{"formula": "Ba3Au2", "sg": "P4/mbm, No. 127", "xc": "r2SCAN with the coupling to phonons", "γ (r2SCAN) [mJ/(mol K²)]": 7.11}
{"formula": "YPtSi3", "sg": "I4mm, No. 107", "xc": "linear response in r2SCAN", "electron-phonon mass enhancement parameter λ at the r2SCAN level": 0.76}
{"formula": "LaReSi2", "sg": "Cmcm", "xc": "DFT (PBEsol)", "density [g/cm^3]": 8.34, "N(E_F) [per eV per atom]": 0.50}
{"formula": "V2O5", "sg": "C2/c, No. 15", "xc": "r2SCAN+rVV10", "magnetic moment [μ_B/atom]": 0.0}
{"formula": "Ti2MoTc", "sg": "Fm-3m, No. 225", "xc": "DFT (PBEsol)", "computed electronic band gap [eV]": 0.0}
{"formula": "LiMn2FeO6", "sg": "R3, No. 146", "xc": "r2SCAN+U", "density [g/cm^3]": 4.74}
{"formula": "Zr2Zn", "sg": "I4/mmm, No. 139", "xc": "r2SCAN+rVV10", "E_f [eV atom⁻¹]": -0.2}
{"formula": "beta-GaTe", "xc": "HSE06+D3", "average volume per atom [Å³/atom]": 29, "measured": "GaTe (C2/m): volume 29.94 Å³/atom (diffraction)"}
{"formula": "KAgO2", "sg": "Cmcm, No. 63", "xc": "G0W0 with spin-orbit coupling", "computed electronic band gap [eV]": 3.3}
{"formula": "HfGeTe4", "sg": "Pmn21", "xc": "HSE06+D3", "computed min. direct gap [eV]": 1.04, "density [g/cm^3]": 7.29, "decomposition energy (negative if stable) [meV atom⁻¹]": 41, "measured": "HfGeTe4 (orthorhombic, Cmc21): density 7.35 g/cm³ (113 K, X-ray density)"}
{"formula": "LiTlAl2Te4", "sg": "I422", "xc": "r2SCAN+rVV10", "magnetic moment [μ_B/atom]": 0.0}
{"formula": "K3NaHfTe4", "sg": "Pnma, No. 62", "xc": "r2SCAN+rVV10", "magnetic moment [μ_B/atom]": 0.0}